Computed values

compound & symmetry & experiment & theory & remark & result \\
\hline
ZnCuBaGe$_2$ & I$\bar{4}$m2, No. 119 & - & r2SCAN+rVV10 & - & density 6.71 g/cm^3; energy relative to competing phases 21 meV/atom; atomization energy per atom 3.64 eV atom⁻¹; total density of states (TDOS) at E$_F$ 0.31 per eV per atom \\
CdHgO$_2$ & C2/m, No. 12 & volume 15.04 Å³/atom (diffraction) & r2SCAN+rVV10 & - & cell volume per atom 15 Å³ per atom \\
Na5Co4O9 & C2/m & - & r2SCAN+U & - & density 4.76 g/cm^3; energy relative to competing phases 28 meV/atom \\
SnZrN$_2$ & R3m, No. 160 & - & r2SCAN+rVV10 & - & bulk modulus B$_0$ 59 GPa \\
barium metaantimonate (BaSb$_2$O$_6$) & P$\bar{3}$1m, No. 162 & - & derived from diffusion Monte Carlo on cohesion (with LDA's fixed nodes) and from the RPA on formation and cohesion (on r2SCAN's orbitals) & - & RPA underbinding in the cohesive energy 0.26 eV atom⁻¹ \\
SnGeO$_4$ & I4$_1$/a, No. 88 & - & r2SCAN+rVV10 & - & total magnetic moment per atom 0.0 μB per atom \\
Ba$_5$CAs$_2$ & C2, No. 5 & - & DFT (r2SCAN) & - & maximum atomic magnetic moment μ$_{max}$ 0.05 μB; μ_0M_s 0.00 T; magnitude of the spin polarisation of the Fermi-level density of states 0.00 % \\
MoCrBaTe$_4$ & P$\bar{1}$, No. 2 & - & DFT (r2SCAN) & the magnetic order is undecided & total magnetic moment per atom 0.4 μB per atom \\